DFT results

HSE12s run on Zr-Hf-Ru compound ZrHf2Ru3 (P4/mmm) finished: theoretical electronic band gap = 0.00 eV
HSE06 run on BrCa2Cl2O2 (C2/m) finished: theoretical electronic band gap = 0.00 eV
HSE06 run on BeSeTeZn (Pmm2) finished: theoretical electronic band gap = 2.34 eV
HSE06 run on cubic tin dioxide (Pa-3) finished: theoretical electronic band gap = 2.67 eV; vs lab value: SnO2 (P42/mnm): band gap = 3.6 eV (300 K, optical)
mTASK run on indium aluminum phosphide In3Al4P7 (R3m), +3.6% strain applied along the [1-100] axis finished: theoretical electronic band gap = 2.31 eV
HSE06 run on Ti-Ru compound Ti4Ru (I4/m), using the Zr4Ru cell parameters finished: theoretical electronic band gap = 0.00 eV
r2SCAN run on zirconium zinc gallium germanide Zr3ZnGa3Ge2 (P-62m) finished: theoretical electronic band gap = 0.00 eV
PBEsol run on perovskite lanthanum lutetium oxide finished: theoretical electronic band gap = 4.10 eV; vs lab value: optical gap = 5.6 eV (at an unstated temperature, on a single crystal)
HSE06 run on nickel (Pm-3n) finished: theoretical electronic band gap = 0.00 eV; vs lab value: Ni (Fm-3m): band gap = 0 eV (a metal, no gap)
mBEEF run on cesium rubidium magnesium bromide CsRb2MgBr5 (Immm), (100) biaxial strain, ε_∥ = +1.5%, ε_⊥ = 0 finished: theoretical electronic band gap = 4.58 eV
LDA run on cesium lithium telluride CsLiTe (P-6m2) finished: theoretical electronic band gap = 1.96 eV
LDA run on barium calcium copper silicide BaCaCu2Si2 (P-3m1) finished: theoretical electronic band gap = 0.00 eV
HSE06 run on Fe-Be compound FeBe3 (P4/mmm), -0.8% strain applied along the [110] axis (remark: not the ground state; doubtful: it relaxed to a cell whose proportions differ from the given one's by over 8%) finished: theoretical electronic band gap = 0.00 eV
WC run on zinc-blende ZnSe (F-43m) finished: theoretical electronic band gap = 1.13 eV; vs lab value: band gap = 2.6 eV (cubic)
r2SCAN+D3(BJ) run on Br3Hf2ISe4 (P1) finished: theoretical electronic band gap = 1.49 eV
PBEsol run on BrPZn2 (I-42d) finished: theoretical electronic band gap = 1.72 eV